First-principles data

DFT-r2SCAN gives a carbon interstitial (C<sub>i</sub>) in niobium phosphide (space group No. 109) a binding energy E<sub>b</sub> of one inserted C atom of -3.04 eV, a volume change on inserting one C atom of 6.5 Å^3 and a M<sub>tot</sub>(host cell + one C atom) − M<sub>tot</sub>(host cell) of 0.00 μ_B.
r²SCAN+U+rVV10 predicts that Ca3Mn2O7 (space group Cmc21) has a crystal density of 4.31 g/cm^3 and a formation energy with respect to competing phases of 0 meV/atom.
DFT-r2SCAN predicts that Zr<sub>3</sub>Ni<sub>2</sub>Zn<sub>9</sub> (space group No. 71) has a formation energy from the elements of -0.31 eV atom⁻¹.
derived from HSE06, and from the study of doping limits (r²SCAN, against HSE06's band edges) predicts that BeGeN<sub>2</sub> (space group No. 33) has a separation of the n-type and p-type Fermi-level pinning energies of 2.08 eV.
r²SCAN, with faces that a learned potential relaxed and DFT didn't gives Ba<sub>3</sub>SeO<sub>6</sub> (space group No. 148) an E<sub>form</sub> of a 5 nm particle from MLFF-relaxed slabs not re-relaxed in DFT of -2.137 eV atom⁻¹.
DFT-r2SCAN gives interstitial Ga in Ni2Pt3 (space group P-1) (remark: with one Ni atom pushed out of its site) a volume change on inserting one Ga atom of 18.1 Å^3.
DFT (LDA) predicts that SrLaNi8B2 (space group P6/mmm) has a bulk elastic modulus of 170 GPa.
r²SCAN+rVV10 gives CaZn<sub>2</sub>F<sub>6</sub> (space group No. 60) a crystal density of 4.39 g/cm^3, a formation energy with respect to competing phases of 10 meV/atom and an energy of cohesion of 4.38 eV atom⁻¹.
r²SCAN+rVV10 predicts that Tl5I2Cl3 (space group C2/m) has a total magnetic moment per atom of 0.00 Bohr magnetons per atom.
DFT-r2SCAN gives TiTa<sub>3</sub>C<sub>4</sub> (space group No. 221) a formation energy from the elements of -0.81 eV atom⁻¹.
r²SCAN+rVV10 predicts that the (11-1) surface plane of K<sub>2</sub>Hg<sub>2</sub>NiBr<sub>8</sub> (space group No. 12) (remark: edges about 0.5 eV higher on a face of like energy) has a semilocal electron affinity χ = E<sub>vac</sub> − E<sub>C</sub> of 4.50 eV and a semilocal ionization energy of 5.32 eV.
DFT-r2SCAN gives the (001) surface plane of ErZn<sub>12</sub> (space group No. 139) a surface energy per unit area of 1.21 J/m².
DFT-r2SCAN predicts that DySnSbO<sub>6</sub> (space group No. 149) has a modulus of rigidity (G) of 78 GPa and a Young's modulus E of 201 GPa.
strained cells' stresses (r²SCAN+rVV10) gives Pb<sub>2</sub>Ti<sub>3</sub>O<sub>8</sub> (space group No. 12) (temperature: 300, carriers: electrons, doping: 19) a longitudinal elastic stiffness given to AMSET of 149 GPa.
r²SCANh predicts that ordered Mg<sub>0.125</sub>Cd<sub>0.875</sub>BeO<sub>2</sub> (space group No. 82) has a formation energy from the elements of -2.11 eV atom⁻¹.
B3LYP predicts that Ba<sub>7</sub>MgTa<sub>16</sub>O<sub>48</sub> (space group No. 8) has a volume of 15.9 Å³ per atom.
G₀W₀@r²SCAN predicts that Mg<sub>3</sub>MoO<sub>6</sub> (space group No. 148) has a calculated E<sub>g</sub>^G₀W₀ of 4.40 eV.
As measured, ErCoSn (Pnma) has a volume of 19.81 Å³/atom (diffraction). DFT-r2SCAN predicts that ErCoSn (space group No. 62) has a volume of 20.4 Å³ per atom.
DFT-r2SCAN predicts that the (121) surface plane of strontium iodide (space group No. 61) has a surface energy per unit area of 0.17 J/m².
r²SCAN+U gives a neutral O vacancy in CdFe2O(PO4)2 (space group Pnma) (O-rich) a defect formation enthalpy ΔH<sub>f</sub> of 2.97 eV.
DFT-r2SCAN predicts that Y<sub>6</sub>TaO<sub>12</sub> (space group No. 148) has a crystal density of 5.85 g/cm^3, a formation energy with respect to competing phases of 25 meV/atom, an energy of cohesion of 7.17 eV atom⁻¹ and a total density of states (TDOS) at E<sub>F</sub> of 0.45 per eV per atom.
DFT-r2SCAN predicts that MnRhBe2 (space group Fm-3m) has a total magnetic moment per atom of 0.83 Bohr magnetons per atom.
r²SCAN+rVV10 predicts that the (0001) surface plane of TiW<sub>7</sub>S<sub>16</sub> (space group No. 160) has a surface energy per unit area of 0.21 J/m².
G₀W₀@r²SCAN (with r²SCAN's spin-orbit coupling added) predicts that ordered Cd<sub>0.25</sub>Zn<sub>0.75</sub>Se (space group No. 215) has a calculated lowest direct energy gap at the G0W0 level including spin–orbit interaction of 2.30 eV and a smallest vertical gap minus band gap by single-shot GW including spin-orbit effects of 0.00 eV.
band alignment (HSE06, as a correction to r²SCAN+rVV10) predicts that the (110) surface plane of B3 beryllium telluride (atoms: as cut, against: water) has a HER driving force of conduction-band electrons at pH 7 from HSE06 of 1.41 eV, an E(O₂/H₂O) − E<sub>V</sub> (HSE06, pH 7) of -0.10 eV and a limiting margin by which the HSE06 band edges straddle the water redox potentials at pH 7 of -0.10 eV.
DFT-r2SCAN gives a neutral In vacancy in Mg2InN (space group P63/mmc) (In-rich) a defect formation enthalpy ΔH<sub>f</sub> of 0.44 eV.
optB86b-vdW gives GeAs<sub>2</sub>Se<sub>4</sub> (space group No. 166) a total magnetic moment per atom of 0.00 Bohr magnetons per atom.
DFT-r2SCAN gives WMn<sub>8</sub>Ni<sub>9</sub>Al<sub>18</sub> (space group No. 12) a crystal density of 5.88 g/cm^3, a formation energy with respect to competing phases of 29 meV/atom, an energy of cohesion of 4.37 eV atom⁻¹ and a total density of states (TDOS) at E<sub>F</sub> of 0.41 per eV per atom.
DFT-r2SCAN predicts that Rb3Y(BO3)2 (space group Pnnm) has a bulk elastic modulus of 75 GPa.
r²SCAN+rVV10 gives Cd4Te2SeS (space group I-42m) a formation energy from the elements of -0.61 eV atom⁻¹.
DFT-r2SCAN predicts that Nb2ReB2 (space group P4/mbm) has a volume of 12.0 Å³ per atom.
DFT-r2SCAN predicts that the (0001) surface of LaMgCu2 (space group P63/mmc) has a r2SCAN-calculated hydrogen adsorption energy ΔE_H of -0.83 eV, a DFT-r2SCAN CH<sub>3</sub> adsorption energy of -0.10 eV and a difference in adsorption energy (H minus CH<sub>3</sub>) at the r2SCAN level of -0.73 eV.